[r2SCAN] Ti₂Te₃ [P3̄1c], [0001] axis strained uniaxially by +0.8%: a-axis length = 6.782 angstrom, lattice constant c = 12.78 angstrom, volumetric mass density = 6.245 g cm⁻³, avg. NN distance r_NN = 2.780 angstrom, minimum first-shell distance around Ti = 2.779 angstrom, longest Ti bond length in the first coordination shell = 3.066 angstrom
[PBE] tetragonal BaNi2As2 [I4/mmm]: a-axis length = 4.152 angstrom, lattice constant c = 11.87 angstrom, volumetric mass density = 6.567 g cm⁻³, avg. NN distance r_NN = 2.586 angstrom [lab value: a = 4.112, c = 11.54 Å]
[PBE] Ba₂NF [P3̄m1], under biaxial strain of +1.5% in the (0001) plane: a-axis length = 3.975 angstrom, lattice constant c = 6.919 angstrom, volumetric mass density = 5.396 g cm⁻³, avg. NN distance r_NN = 2.820 angstrom, minimum first-shell distance around F = 2.994 angstrom, longest F bond length in the first coordination shell = 2.994 angstrom
[r2SCAN] Al₃NPSb [Cm]: a-axis length = 12.57 angstrom, unit cell dimension b = 3.700 angstrom, lattice constant c = 5.268 angstrom, volumetric mass density = 3.694 g cm⁻³, avg. NN distance r_NN = 2.119 angstrom, lattice parameter β (conventional cell) = 114.7 °
[PBEsol] Na2CoNiO4 [P-3m1], +0.8% biaxial strain in the (0001) plane: a-axis length = 2.938 angstrom, lattice constant c = 10.33 angstrom, volumetric mass density = 4.895 g cm⁻³, avg. NN distance r_NN = 2.048 angstrom, minimum first-shell distance around O = 1.939 angstrom, longest O bond length in the first coordination shell = 1.961 angstrom
[PBEsol] ScYAl₂N₄ [P2/m], under biaxial strain of -4.5% in the (010) plane: a-axis length = 5.081 angstrom, unit cell dimension b = 3.212 angstrom, lattice constant c = 5.157 angstrom, volumetric mass density = 5.111 g cm⁻³, avg. NN distance r_NN = 2.046 angstrom, minimum first-shell distance around N = 1.961 angstrom
[PBE] BiTaSe₄, 2D form, uniaxially strained in-plane by +0.5%, normal to a shortest lattice vector: a-axis length = 3.632 angstrom, unit cell dimension b = 6.905 angstrom, avg. NN distance r_NN = 2.640 angstrom, vertical height h between the lowest and highest atoms = 3.464 angstrom, minimum first-shell distance around Ta = 2.508 angstrom, longest Ta bond length in the first coordination shell = 2.675 angstrom
[PBE+D3(BJ)] HfZrTi2S8 [P3m1]: a-axis length = 3.503 angstrom, lattice constant c = 22.45 angstrom, volumetric mass density = 4.327 g cm⁻³, avg. NN distance r_NN = 2.484 angstrom, minimum first-shell distance around S = 2.442 angstrom, longest S bond length in the first coordination shell = 2.529 angstrom
[PBEsol] anatase-type ZrO2 [I41/amd], +3% biaxial strain in the (001) plane: a-axis length = 4.121 angstrom, lattice constant c = 10.28 angstrom, volumetric mass density = 4.686 g cm⁻³, avg. NN distance r_NN = 2.110 angstrom, minimum first-shell distance around O = 2.110 angstrom, longest O bond length in the first coordination shell = 2.119 angstrom [lab value: unstrained ZrO2 (α, P21/c): density 5.68 g/cm³]
[PBE] AuCuSn₂ [P3̄m1], [11̄00] axis strained uniaxially by -3%: a-axis length = 4.237 angstrom, lattice constant c = 5.351 angstrom, volumetric mass density = 9.698 g cm⁻³, avg. NN distance r_NN = 2.709 angstrom, minimum first-shell distance around Sn = 2.743 angstrom, longest Sn bond length in the first coordination shell = 2.876 angstrom [lab value: unstrained AuCuSn2 (P-3m1): a = 4.26, c = 5.269 Å (single crystal, X-ray diffraction)]
[LDA] Mg₂PtO₄ [Imma]: a-axis length = 5.868 angstrom, unit cell dimension b = 6.101 angstrom, lattice constant c = 8.418 angstrom, volumetric mass density = 6.782 g cm⁻³, avg. NN distance r_NN = 1.981 angstrom, minimum first-shell distance around O = 1.930 angstrom
[rev-vdW-DF2] VSn₃S₇Se [P3m1], under biaxial strain of +1% in the (0001) plane: a-axis length = 3.658 angstrom, lattice constant c = 23.16 angstrom, volumetric mass density = 4.395 g cm⁻³, avg. NN distance r_NN = 2.561 angstrom, minimum first-shell distance around Sn = 2.586 angstrom, longest Sn bond length in the first coordination shell = 2.688 angstrom